Within r2SCAN+rVV10, OsNdSi (No. 129) is found to have a volume per atom of 20 Å^3/atom.
Nd14O20Se (No. 147) was studied in r2SCAN+U, where its volume per atom equals 16 Å^3/atom.
Within r²SCAN, Nb3LuPb4O13 (No. 1) is found to have a volume per atom of 15 Å^3/atom.
Cd2O(CO3) (Pnma) was studied in r²SCAN, where its volume per atom equals 13 Å^3/atom.
ThCo2PrLaSrO8 (No. 99) was studied in r2SCAN+U, where its volume per atom equals 14 Å^3/atom.
WMg3N4 (No. 186) was studied in HSE06, where its volume per atom equals 13 Å^3/atom.
GeSi2O6 (Pnma) was studied in r²SCAN, where its volume per atom equals 8 Å^3/atom.
Within r2SCAN+rVV10, BiPb6Ba (No. 225) is found to have a volume per atom of 32 Å^3/atom.
scandium aluminate (ScAlO3) (No. 194) was studied in r²SCAN, where its volume per atom equals 10 Å^3/atom. Experiment gives ScAlO3 (Pnma) a volume of 9.30 Å³/atom (293 K, diffraction).
Within r2SCAN+rVV10, SnScBiO6 (No. 30) is found to have a volume per atom of 12 Å^3/atom.
TaHfB4 (No. 166) was studied in r²SCAN, where its volume per atom equals 10 Å^3/atom.
Mn3O8Te2 (No. 15) was studied in r2SCAN+U+rVV10, where its volume per atom equals 14 Å^3/atom.
BiLiNa2O4 (No. 2) was studied in r2SCAN+rVV10, where its volume per atom equals 12 Å^3/atom.
Within r2SCAN+rVV10, Bi8W52Zr8K4Cs (No. 123) is found to have a volume per atom of 23 Å^3/atom.
Within r²SCAN, Mg6FeRh3B20 (Pm) is found to have a volume per atom of 9 Å^3/atom.
Within r²SCAN, Ga2ZnHf (No. 131) is found to have a volume per atom of 16 Å^3/atom.
BiSc3(BO3)4 (R-3) was studied in r²SCAN, where its volume per atom equals 11 Å^3/atom.
Ca3SbO (Pm-3m) was studied in r²SCAN, where its volume per atom equals 22 Å^3/atom.
CaY5RuIr3Ge2Si4 (Cm) was studied in r²SCAN, where its volume per atom equals 19 Å^3/atom.
Within r2SCAN+rVV10, Be5Cd2Hg3Te10 (No. 5) is found to have a volume per atom of 28 Å^3/atom.
Li2CaSiO4 (I-42m) was studied in r²SCAN, where its volume per atom equals 10 Å^3/atom. When it is measured, the volume is 10.33 Å³/atom (diffraction).
Zn2Ni3Ge4 (No. 164) was studied in r²SCAN, where its volume per atom equals 15 Å^3/atom.
PbBi5O19N4F (No. 1) (without spin polarization) was studied in optB86b-vdW, where its volume per atom equals 13 Å^3/atom.
Within r2SCAN+rVV10, Cd2Be3Se4S (P21) is found to have a volume per atom of 20 Å^3/atom.
Within r2SCAN+U, Cs16Li16Co7BO32 (P1) is found to have a volume per atom of 16 Å^3/atom.
MoTa2As (No. 129) was studied in r2SCAN+rVV10, where its volume per atom equals 17 Å^3/atom.
Within r2SCAN+rVV10, Al4Gd3Si2O4N7 (No. 100) is found to have a volume per atom of 12 Å^3/atom.
double perovskite NbGaCa2O6 was studied in r²SCAN, where its volume per atom equals 11 Å^3/atom.
Within r²SCAN, WOs5Al7 (I4mm) is found to have a volume per atom of 14 Å^3/atom.
Ac2Te3O12 (P21/c) was studied in HSE06, where its volume per atom equals 15 Å^3/atom.
Mg3Be4Te7 (P21) was studied in r²SCAN, where its volume per atom equals 27 Å^3/atom.
Cu3HfTa6O19 (P63/m) was studied in r²SCAN, where its volume per atom equals 12 Å^3/atom.